## Ca5Ni16H19 in P4/mmm
DFT (r2SCAN) results
modulus of rigidity: 70 GPa
elastic modulus: 178 GPa

## FeN in P42/mnm
DFT (r2SCAN) results
bulk elastic modulus: 162 GPa
measured: FeN (P63/mmc): bulk modulus = 198 GPa (synchrotron powder XRD in a diamond anvil cell)

## CrO5S in C2/c
r2SCAN+U results
mass per unit volume: 3.50 g/cm3
decomposition energy (negative if stable): 63 meV atom⁻¹

## MgCrSb (magnesium chromium antimonide) in P4/nmm
r2SCAN+rVV10 results
modulus of rigidity: 34 GPa
elastic modulus: 86 GPa

## V2WO7 (vanadium tungsten oxide) in P2_1
r2SCAN+U+rVV10 results
mass per unit volume: 6.22 g/cm3
decomposition energy (negative if stable): 29 meV atom⁻¹
measured: V2WO7 (monoclinic, C2): density = 5.41 g/cm³ (directly measured, not X-ray)

## ordered BiSbTe0.5Se2.5 in P-1
r2SCAN+rVV10 results
E_exf: 16.4 meV/Å^2

## intermetallic BaLa5Ga3 in P4bm
DFT (r2SCAN) results
mass per unit volume: 5.67 g/cm3
decomposition energy (negative if stable): 41 meV atom⁻¹
E_coh: 3.81 eV/atom
density of states at the Fermi level: 0.80 per eV per atom

## CaNiIn2O5 (calcium nickel indium oxide) in Cmcm
r2SCAN+U results
largest site-resolved magnetic moment: 1.69 Bohr magnetons
magnetisation μ0M: 0.00 T
E(lowest non-FM order) − E(FM): -1 meV per magnetic atom